## GaRu3C in Pm-3m
optB86b-vdW results
remark: without LO-TO splitting
highest phonon wavenumber at q = 0 (without LO–TO splitting): 570 cm⁻¹

## Bi2S3, nanosheet
PBE results
mean nearest-neighbour distance: 2.797 Å
thickness t measured between outermost atomic centres: 6.639 Å
a: 4.050 Å
average distance from the S site to the atoms in its nearest-neighbour shell: 2.873 Å

## HgInGaTe4 in I-4
r2SCAN results
remark: without LO-TO splitting
highest phonon wavenumber at q = 0 (without LO–TO splitting): 202 cm⁻¹

## GaSn3 in Fm-3m
PBEsol results
volume: 24.7 Å³/atom

## Ga2SeS in P-6m2, P-6m2 order with 33% unlike pairs
PBE0@PBE results
computed band gap: 2.43 eV

## CoCu in P-6m2
WC results
electronic density of states near the Fermi level (within about 0.2 eV): 1.023 states/eV per atom
mean magnitude of the group velocity on the Fermi surface: 3.125 10⁵ m/s
near-E_F spin polarization: -65.97 %
highest spin magnetic moment among all atomic sites: 1.560 Bohr magnetons

## In4NPAs2 in P-42m, at 0.5 GPa
PBEsol results
volume: 23.6 Å³/atom

## PbFCl-type BaFBr
LDA results
computed band gap: 4.57 eV
experiment: band gap 8.3 eV (excitation spectrum threshold)